DFT results

When orthorhombic ScAlSn [Cmcm] is calculated with rSCAN, the density of electronic states g(E) within roughly 0.2 eV on either side of the Fermi level is 0.387 states/eV per atom.
When Rb2BaSn2Te4 [C2/m] (on the lattice of Cs2BaSn2Te4) is calculated with DFT (PBEsol) (remark: without LO-TO splitting), the ω_max(Γ) is 156 1/cm.
We ran DFT (PBEsol) on orthorhombic Y2MnFe3Al4C2 [Fmmm] and found that its heat of formation is -0.4 eV atom⁻¹.
We ran DFT (r2SCAN) on rhombohedral ordered In0.25Ga0.75P0.25As0.75 [R3m] (+3% uniaxial strain along [1-100]) and found that its lattice parameter a is 4.127 Å, its cell parameter along the c axis is 39.63 Å, its density is 5.037 g/cm3, its nearest-neighbor distance averaged over all atoms is 2.463 Å, its shortest As–X distance (X in the first shell) is 2.440 Å and its d_max from As to its first coordination shell is 2.577 Å.
We ran PET-OMat-S (machine-learned potential) on tetragonal HfAg2 [P4/nmm] (at 5 GPa) (remark: without LO-TO splitting) and found that its ω_max(Γ) is 170 1/cm.
We ran DFT (PBEsol) on tetragonal InS [I4/mmm] (remark: without LO-TO splitting) and found that its ω_max(Γ) is 270 1/cm. Experimentally, InS (Pnnm) has a highest zone-centre phonon of 317.6 cm⁻¹ (single crystal, 300 K, Raman scattering).
We ran MACE-MPA-0+D3(BJ) (machine-learned potential) on monoclinic ZrS3 [P21/m] (+0.75% uniaxial strain along [100]) and found that its min. optical phonon freq. at Γ (imag. as negative) is 60.88 1/cm.
When trigonal Mo2CuAl9 [P312] is calculated with PET-MAD-S 1.6 (machine-learned potential), the single-crystal elastic constant C44 is 89.40 GPa and the ν (Hill average) is 0.251.
When rhombohedral Hf3ON [R3m] (on the lattice of Hf3CN) is calculated with DFT (r2SCAN), the c-axis resistivity–mean free path product is 8.518 10⁻¹⁶ Ω m².
We ran DFT (r2SCAN) on monoclinic AlIn2Te2S2 [Cm] and found that its density is 5.355 g/cm3, its nearest-neighbor distance averaged over all atoms is 2.635 Å, its lattice parameter a is 13.32 Å, its lattice parameter b is 3.906 Å, its cell parameter along the c axis is 6.921 Å and its conventional unit cell angle β is 97.18 degrees.
We ran DFT (r2SCAN) on triclinic ZnPbSn2P3Sb [P1] (+1% biaxial strain in the (100) plane) (remark: without LO-TO splitting) and found that its ω_max(Γ) is 329 1/cm.
When orthorhombic Mg2SO [Cmmm] (+5.4% shear strain between [010] and [100]) is calculated with DFT (r2SCAN), the nearest-neighbor distance averaged over all atoms is 2.094 Å, the shortest O–X distance (X in the first shell) is 1.988 Å and the d_max from O to its first coordination shell is 2.037 Å.
When rhombohedral ordered Mg0.5Hg0.5O [R-3m] (at 4 GPa) is calculated with DFT (r2SCAN), the mean atomic volume is 13 Å^3/atom.
We ran PET-MAD-S 1.6 (machine-learned potential) on trigonal Pt2Al3 [P-3m1] and found that its mean atomic volume is 16 Å^3/atom.
We ran DFT (PBEsol) on rhombohedral CdGa4P4Se [R3m] (+5.4% shear strain between [1-100] and [11-20]) and found that its strain-induced change in total energy is 9.047 meV/atom and its shearing stress is 2.503 GPa.
When tetragonal PbSiGe6 [I-4] is calculated with TASK, the calculated VBM–CBM gap is 0.2 eV.
When tetragonal InAs [P42/mnm] is calculated with M06-2X, the calculated minimum direct band gap is 3.057 eV. As measured, InAs (F-43m) has a band gap of 0.42 eV (at 2 K, by photoluminescence, on a single crystal).
When tetragonal CaLaTi4Ir6 [I4/mmm] is calculated with hybrid DFT (HSE06), the density of electronic states g(E) within roughly 0.4 eV on either side of the Fermi level is 0.322 states/eV per atom.
When hexagonal Na3Sr3AsSb2 [P-62m] (at 6 GPa) is calculated with PET-OMat-S (machine-learned potential), the mean atomic volume is 27 Å^3/atom.
We ran SevenNet-l3i5 (machine-learned potential) on orthorhombic CuAuSn8 [C222] and found that its bulk modulus K is 48 GPa.
We ran TM on hexagonal TiNb4AlC2 [P-6m2] and found that its mean atomic volume is 15 Å^3/atom.
When tetragonal NbPt2Zn3 [P4/mmm] is calculated with PET-OMat-S (machine-learned potential), the GH is 53.83 GPa, the VRH Young's modulus is 144.5 GPa, the single-crystal elastic constant C11 is 242.3 GPa, the single-crystal elastic constant C12 is 95.50 GPa, the single-crystal elastic constant C13 is 136.2 GPa and the single-crystal elastic constant C33 is 161.9 GPa.
We ran DFT (PBEsol) on scheelite-type ScVO4 (+0.75% biaxial strain in the (001) plane) and found that its mean atomic volume is 10 Å^3/atom. Measurements on unstrained ScVO4 (I41/amd) find a volume of 11.72 Å³/atom (diffraction).
When orthorhombic ordered FrCs0.5Rb0.5PtH2 [Amm2] is calculated with r²SCAN+SOC, the heat of formation is -0.3 eV atom⁻¹.
We ran MVS on rhombohedral ordered Cd0.2Zn0.8S0.6Te0.4 [R3m] and found that its electron band mass is 0.21 m_0.
When Zr4TiVN6 [P3m1] is calculated with SevenNet-0 (machine-learned potential), the heat of formation is -1.5 eV atom⁻¹.
When γ-TiAl (+1.2% shear strain between [001] and [110]) is calculated with DFT (PBEsol) (remark: without LO-TO splitting), the ω_max(Γ) is 312 1/cm.
We ran DFT (r2SCAN) on monoclinic Ca2Mg2PAsI2 [P2/m] and found that its polycrystalline transverse sound velocity is 2.591 km s⁻¹ and its Debye temperature ΘD from the average sound velocity is 280.8 K.
We ran DFT (PBEsol) on tetragonal PdCuAsO [P4/nmm] and found that its mean atomic volume is 16 Å^3/atom.
When V5Ge [Cmmm] is calculated with AM05, the density of electronic states g(E) within roughly 0.2 eV on either side of the Fermi level is 0.910 states/eV per atom.
When tetragonal PtCu2Ga [P4/mmm] is calculated with DFT (LDA) (remark: doubtful: differences from other cells or methods may come from unequal k-meshes, smearings or other settings), the min. optical phonon freq. at Γ (imag. as negative) is 120.1 1/cm.
We ran hybrid DFT (HSE06) on orthorhombic ordered Pt2Si0.5Ge0.5 [Imma] and found that its mean atomic volume is 15 Å^3/atom.